Experimentally, unstrained ZnS (F-43m) has a volume of 19.09 Å³/atom (diffraction). Within WC, zinc-blende ZnS (F-43m) (+0.5% uniaxial strain along [110]) is found to have a V/N of 19.6 A^3/atom.

Within DFT-PBE, CuAu-ordered AlGaN₂ (remark: without LO-TO splitting) is found to have a highest phonon wavenumber at q = 0 (without LO–TO splitting) of 671 cm^-1.

Within HSE06@PBE, hexagonal InGaS₂ (P6̄m2, #187) ([0001] axis strained uniaxially by -1.2%) is found to have a computed energy gap of 1.69 eV.

Within MACE-MPA-0 (machine-learned potential), hexagonal Fe₇Co (P6̄m2, #187) is found to have a V/N of 11.1 A^3/atom.

Experiment gives SnSSe (alloy, P-3m1) a band gap of 1.59 eV (nanostructure, diffuse reflectance). hexagonal SnSSe (P6₃mc, #186) (+1.6% biaxial (0001) strain at constant perpendicular cell length) was studied in DFT (LDA), where its computed energy gap equals 0.35 eV.

Within PET-OMAD-S (machine-learned potential), tetragonal HfTiN₂ (P4/mmm, #123) (+1% isotropic strain within the (001) plane) is found to have a minimum optical phonon frequency ω_min at the Γ point (imaginary modes negative) of 203.6 cm^-1.

Within DFT-PBEsol, monoclinic BaCaHf₂O₆ (Pm, #6) is found to have an electron band mass of 0.56 m_0.

Within DFT-r2SCAN, a sheet of V₂Se₃Te (under an in-plane biaxial strain of -2.4%) (remark: doubtful) is found to have an electron affinity (EA) of 4.74 eV.

Within DFT-PBE, hexagonal MgSc₂SiO₆ (P6̄m2, #187) is found to have a formation energy of -2.93 eV/atom.

Within DFT-PBEsol, tetragonal NaKNiF₄ (I4mm, #107) (-1.2% isotropic strain within the (001) plane) is found to have a lattice strain perpendicular to the (001) planes of 0.746 %.

monoclinic GaAl₃N₄ (Cm, #8) (Cm site ordering, fraction of unlike pairs = 46%) was studied in DFT-r2SCAN, where its V/N equals 10.6 A^3/atom.

Within PBE0@PBE, hexagonal rubidium magnesium trifluoride (-1.2% isotropic strain within the (0001) plane) is found to have a computed energy gap of 10.18 eV.

trigonal HgZnSe₂ (P3m1, #156) ([0001] axis strained by +2%, remaining dimensions unchanged) was studied in SevenNet-l3i5 (machine-learned potential), where its minimum optical phonon frequency ω_min at the Γ point (imaginary modes negative) equals 35.92 cm^-1.

Within DFT-PBE, monoclinic MgSiO₃ (magnesium metasilicate) (C2/m, #12) ([010] axis strained uniaxially by +0.75%) is found to have a hole conductivity effective mass (directional harmonic mean) of 2.713 m_0, an elastic strain energy of 0.554 meV per atom and a longitudinal stress in uniaxial tension (+) or compression (−) of 2.278 GPa.

Within DFT-PBE, tetragonal TbFe₄Sb₈ (I4/mmm, #139) is found to have a V/N of 22.2 A^3/atom.

monoclinic FeCo₅ (Cm, #8) was studied in EAM (force field), where its V/N equals 11.2 A^3/atom.

Within DFT-PBEsol, rhombohedral As₂FeAlS₆ (R3m, #160) is found to have a computed energy gap of 0.00 eV.

TiGeSi (C2/c) (+1% uniaxial strain along [100]) was studied in DFT-PBE, where its V/N equals 15.3 A^3/atom.

Within DFT-PBE, monoclinic NdMn₂Ge₉ (C2/c, #15) is found to have a unit-cell parameter a of 6.434 Å, a lattice constant b of 22.88 Å, a unit-cell edge length c of 6.370 Å and a lattice angle β of the conventional cell of 90.30 deg.

Within DFT-r2SCAN, tetragonal KCdSb (P4/nmm, #129) ([110] axis strained uniaxially by +0.75%) (remark: without LO-TO splitting) is found to have a highest phonon wavenumber at q = 0 (without LO–TO splitting) of 144 cm^-1.

monoclinic NbTi₃O₈ (C2/m, #12) (+2.4% isotropic strain within the (100) plane) was studied in DFT-r2SCAN, where its unit-cell parameter a equals 9.051 Å, its lattice constant b equals 6.115 Å, its unit-cell edge length c equals 4.776 Å, its ρ_calc equals 4.580 g/cc, its mean distance to the closest neighbouring atom equals 1.995 Å and its shortest Nb nearest-neighbour distance equals 2.007 Å.

Within DFT-r2SCAN, rhombohedral PbMg₃S₄ (R3m, #160) (under an applied pressure of 4 GPa) is found to have an electron band mass of 0.79 m_0.

ReSSe (R3m) was studied in r2SCAN+D3(BJ) (remark: doubtful), where its unit-cell parameter a equals 3.216 Å and its unit-cell edge length c equals 18.88 Å.

Within DFT-HSE06, a sheet of PTeSbSe₂ (remark: doubtful: the step to a band edge, which was taken from another method's bands, may not hold here) is found to have an ionization potential (IP) of 5.06 eV.

A sheet of Ge2CO2 was studied in PBE0@PBE, where its electron affinity (EA) equals 4.94 eV.

Within DFT (LDA), hexagonal InC (P6₃/mmc, #194) is found to have a N(E) within ~0.2 eV of E_F of 0.469 states/eV per atom and a ⟨v_F⟩ of 6.461 10⁵ m/s.

SnSi7C4Ge4 (P3m1) was studied in rev-vdW-DF2, where its V/N equals 15.6 A^3/atom.

Sc2BN3 (P-3m1) was studied in SevenNet-0 (machine-learned potential), where its formation energy equals -0.82 eV/atom.

Within DFT-r2SCAN, epsilon-titanium(II) hydride is found to have a Θ_D (elastic) of 383.9 K.

A sheet of InSe (indium(II) selenide) (under an in-plane biaxial strain of +1%) was studied in DFT-PBE, where its minimum optical phonon frequency ω_min at the Γ point (imaginary modes negative) equals 36.67 cm^-1.

Experimentally, AgCrS2 (R3m) has a = 3.496, c = 20.53 Å (diffraction). rhombohedral AgCrS₂ (silver chromium disulfide) (R3m, #160) (in the ferromagnetic phase) was studied in DFT-PBEsol, where its unit-cell parameter a equals 3.475 Å, its unit-cell edge length c equals 19.99 Å, its ρ_calc equals 5.338 g/cc and its mean distance to the closest neighbouring atom equals 2.374 Å.

Within DFT-r2SCAN, a sheet of WMoSe₄ (under an in-plane biaxial strain of +1%) is found to have an ionization potential (IP) of 5.50 eV.